DFT results

Compound & Space group & Case & Method & Remark & Ionization potential [eV] & experiment \\
\hline
HfZrSe4 & C2/m & sheet, 2 layers & LDA & - & 5.68 & - \\
1T-HfSe2 & P-3m1 & sheet, 1 layer & LDA & - & 5.73 & - \\
Zr2S2TeSe & - & sheet & PW91 & - & 5.34 & - \\
monoclinic NiPS3 & No. 12 & two-dimensional crystal, layer number N = 1 & r2SCAN+rVV10 & not the ground state & 5.65 & NiPS3 (C2/m): ionisation energy = 6.2 eV (UV photoelectron spectroscopy) \\
vacancy-ordered double perovskite Rb2PdCl6 & Fm-3m & (111) surface, 22.8 Å film & HSEsol & - & 7.71 & - \\
monoclinic Cd3Zn2S5 & No. 8 & (010) surface plane, 4.0 Å slab & PBEsol & - & 5.97 & - \\
1T-PtSe2 & P-3m1 & sheet, 1 layer & LDA & - & 5.89 & - \\
trigonal Cd2SeTe & No. 156 & (11-20) surface plane, 6.7 Å slab & PBE & - & 5.58 & - \\
monoclinic ZrO2 & - & (010) surface plane, 7.9 Å slab & HSE06@PBE & - & 4.91 & - \\
trigonal Zn2SSe & No. 156 & (11-20) surface plane, 7.9 Å slab & PBEsol+D3(BJ) & - & 6.04 & - \\
Sc2In2AlN5 & Imm2 & (010) surface, 6.8 Å film & AM05 & - & 3.96 & - \\
Sb4SeSTe4 & - & two-dimensional crystal & rSCAN & doubtful & 5.75 & - \\
SnSSe & Imma & (110) surface, 5.3 Å film & PBE+D3(BJ) & - & 5.56 & - \\
ZrPtS2Se2 & Pm & sheet, 1 layer & rev-vdW-DF2 & doubtful & 6.01 & - \\
GeCr2SiSe6 & - & sheet & LDA & doubtful & 5.82 & - \\
rutile GeO2 & - & (001) surface plane, 8.7 Å slab & PBE+D3(BJ) & - & 7.01 & - \\
wurtzite AlAs & No. 186 & (11-20) surface plane, 8.0 Å slab & PBE+D3(BJ)-ATM & - & 5.50 & AlAs (F-43m): ionisation energy = 6 eV \\
chlorargyrite (AgCl) & - & (001) surface plane, 8.2 Å slab & HSE06@PBE & - & 6.61 & AgCl (Fm-3m): ionisation energy = 6 eV (photoemission threshold) \\
monoclinic WSSe & No. 6 & two-dimensional crystal, number of layers: 4 & optB86b-vdW & doubtful & 4.51 & - \\
hexagonal RbPb2AsBr2 & No. 187 & (11-20) surface plane, 4.3 Å slab & r2SCAN+rVV10 & - & 4.44 & - \\
rhombohedral Li2TaNbO6 & No. 148 & (11-20) surface plane, 10.3 Å slab & AM05 & - & 6.89 & - \\
GaAl2NAs2 & Imm2 & (100) surface, 7.6 Å film & LDA & - & 5.29 & - \\
rhombohedral CdZnSSe & No. 160 & (11-20) surface plane, 10.0 Å slab & PBEsol & - & 5.74 & - \\
SnGeC2 & - & sheet & PBEsol & - & 4.75 & - \\
monoclinic GeBiSbTe4 & No. 6 & two-dimensional crystal, number of layers: 2 & r²SCAN & doubtful & 5.32 & - \\
Al4TeSeS2 & - & neutral missing tellurium atom (v_Te) in a sheet, 32-atom host supercell & HSE06@PBE & doubtful & 5.71 & - \\
Si3GeSn2 & Imm2 & (100) surface, 6.2 Å film, hydrogen-capped & PBE & - & 4.53 & - \\
orthorhombic NaTaO3 & No. 62 & (001) surface plane, 10.9 Å slab & HSE06 & - & 7.43 & - \\
rhombohedral Sn2GeSi & No. 160 & (11-20) surface plane, 6.5 Å film with H-terminated surfaces & PBE & - & 4.74 & - \\
orthorhombic GaAl2PAs2 & No. 44 & (010) surface plane, 12.0 Å slab & RPBE+D3 & - & 5.21 & - \\
rhombohedral PbCdSSe & No. 160 & (11-20) surface plane, 4.0 Å slab & HSE06@PBE & - & 5.65 & - \\
GeI2 & - & two-dimensional crystal & r²SCAN & - & 5.93 & - \\